First-principles data

* SnN2 [Pa-3], (001) surface, 12.7 Å film: HSE12s calculated lowest direct band-gap energy E_dir 1.632 eV
* ilmenite-type ZnGeO3 (10-11) surface, 16.5 Å thin film: HSEsol calculated lowest direct band-gap energy E_dir 3.555 eV
* MgSc2SnO6, thin film exposing the (10-10) face, thickness t ≈ 9 Å (ordered-cell indices), Al substitution at the outermost Sc sites: HSE calculated lowest direct band-gap energy E_dir 2.065 eV
* InGa2AlS6 [C2/c], (001) surface, 9.3 Å film: HSE calculated lowest direct band-gap energy E_dir 2.650 eV
* GeSbTe [Pnna, #52]: HISS calculated lowest direct band-gap energy E_dir 1.435 eV, hole effective mass m_h* harmonically averaged over directions 0.642 m₀
* Sn3PtS8 [R-3m], sheet, 1 layer: HSE06+D3 calculated lowest direct band-gap energy E_dir 2.607 eV
* CsC [Pnma, #62]: HSE (remark: doubtful: the cell isn't fully relaxed) calculated lowest direct band-gap energy E_dir 4.311 eV
* Sr2Sc2O5 [C2/m], (010) surface, 8.2 Å film: HISS calculated lowest direct band-gap energy E_dir 4.882 eV
* Bi2STeI2 [Pm]: HSE06+D3 calculated lowest direct band-gap energy E_dir 2.193 eV
* SrCaHgAs2 (110) surface [Cmc2_1, #36], 12.7 Å thin film: HSE12s calculated lowest direct band-gap energy E_dir 1.054 eV
* Ca2Ge3O8 (110) surface [C2/m, #12], 10.3 Å thin film: HISS calculated lowest direct band-gap energy E_dir 5.811 eV
* AuPS2 [Pm, #6], freestanding sheet, 3 layers thick: HSEsol calculated lowest direct band-gap energy E_dir 1.369 eV
* RbCaCl3 [R3c]: HSE calculated lowest direct band-gap energy E_dir 6.585 eV
* InAl2P3 (010) surface [Cc, #9], 5.9 Å thin film: HSE calculated lowest direct band-gap energy E_dir 1.342 eV
* KSnH (100) surface [Ama2, #40], 9.3 Å thin film: sX-LDA calculated lowest direct band-gap energy E_dir 0.425 eV
* PbSnS3 (010) surface [Pnma, #62], 3.9 Å thin film: HSE calculated lowest direct band-gap energy E_dir 3.251 eV [measured: bulk PbSnS3 (orthorhombic, Pnma): band gap = 1.05 eV]
* Ga2SnTe [I-42d, #122]: HSE calculated lowest direct band-gap energy E_dir 0.606 eV
* NaInSe2 (11-20) surface [R-3m, #166], 6.0 Å thin film: LAK calculated lowest direct band-gap energy E_dir 1.557 eV
* NaAuC2 [P4/mmm, #123]: HSEsol calculated lowest direct band-gap energy E_dir 2.116 eV
* TiSn3S3Se5 [Pm, #6], freestanding sheet, 2 layers thick: HSEsol+SOC calculated lowest direct band-gap energy E_dir 0.873 eV
* MgHfPt2Sb2 (110) surface [I-42d, #122], 6.7 Å thin film: HISS calculated lowest direct band-gap energy E_dir 0.285 eV
* Na2UO4 (100) surface [Pbam, #55], 11.4 Å thin film: HSE calculated lowest direct band-gap energy E_dir 3.594 eV
* InAlCl6 [C2], sheet, 2 layers: HSE06+D3 calculated lowest direct band-gap energy E_dir 5.467 eV
* MgSn2As2, thin film exposing the (11-20) face, thickness t ≈ 8 Å (ordered-cell indices), Ge substitution at the outermost Sn sites: HSE calculated lowest direct band-gap energy E_dir 0.353 eV
* NbS2H [R3m], sheet, 2 layers: mTASK calculated lowest direct band-gap energy E_dir 3.017 eV
* arsenopyrite-type FeAsSe (010) surface, 5.8 Å thin film: HISS calculated lowest direct band-gap energy E_dir 1.510 eV [measured: bulk FeAsSe (P21/c): band gap = 0.6 eV (Arrhenius slope of resistivity)]
* Rb2LiAlF6 (11-20) surface [P-3m1, #164], 5.9 Å thin film: sX-LDA calculated lowest direct band-gap energy E_dir 8.024 eV
* Cs2PtF4Cl2 (100) surface [I4/mmm, #139], 10.4 Å thin film: HSE calculated lowest direct band-gap energy E_dir 3.696 eV
* Al2BP2As (100) surface [I-4m2, #119], 9.1 Å thin film: HSE calculated lowest direct band-gap energy E_dir 1.189 eV
* TlSbO4 [Cmmm]: HSE calculated lowest direct band-gap energy E_dir 1.231 eV
* Mg2Zn3SSe4 [Cm], (010) surface, 6.0 Å film: GGA-PBEsol calculated lowest direct band-gap energy E_dir 2.317 eV
* MgBeSe2 (010) surface [Cm, #8], 9.6 Å thin film: HSE calculated lowest direct band-gap energy E_dir 3.744 eV